Calculated properties

formula & symmetry & case & theory & electron affinity [eV] & expt. \\
\hline
demicheleite-(I) (BiSI) & Pnma & (010) slab, 6.3 Å film & BLYP & 3.6 & BiSI (Pnma): electron affinity 4.3 eV (film, nanostructure, UPS ionisation energy minus optical gap) \\
HfSiC$_{2}$ & R3m & (11-20) slab, 9.9 Å film & DFT-PBEsol & 3.0 & - \\
melilite-type La$_{2}$Si$_{3}$N$_{4}$O$_{3}$ & - & (100) slab, 3.9 Å film & DFT-r2SCAN & 1.5 & - \\
2H-VS$_{2}$ & - & nanosheet, 1 layer & PBE+D3(BJ) & 5.9 & - \\